| compound | space group | case | theory | result | observed |
|---|---|---|---|---|---|
| monoclinic Ru2 Si4 Ti1 W1 | P2/m | - | PBEsol | average volume per atom 13.8 Å^3/atom | - |
| V7Ru | Im-3m | - | PBEsol | a-axis length 5.908 Å; density ρ 7.369 g/cm^3; average nearest-neighbor distance 2.558 Å | - |
| tetragonal Al1 Au1 Cu1 In1 Te4 | I-4 | +0.8% (110) biaxial strain | HSE06 | calculated direct band gap 0.724 eV; total energy per atom referenced to zero strain 1.102 meV per atom; mean in-plane stress (negative in compression) 0.728 GPa | - |
| VPb2 | Fddd | - | r²SCAN | average volume per atom 22.3 Å^3/atom | - |
| rhombohedral Ag1 In3 Ni8 | R3m | at the lattice parameters of AgCu₈In₃ | r²SCAN | net magnetic moment μ 0.26 μ_B/atom | - |
| AuAg2Bi4 | C2/m | - | PBEsol | density ρ 11.64 g/cm^3; average nearest-neighbor distance 2.921 Å; a-axis length 13.66 Å; cell length b 4.511 Å; unit cell dimension c 6.290 Å; β (conventional cell) 113.2 ° | - |
| K2NiF4-type calcium orthogermanate | - | - | PBEsol | average volume per atom 11.6 Å^3/atom | Ca2GeO4 (Pnma): volume = 14.46 Å³/atom (295 K, diffraction) |
| tetragonal Cu1 In6 Ni1 Pd4 | I4/mmm | - | HSE06 | average volume per atom 17.0 Å^3/atom | - |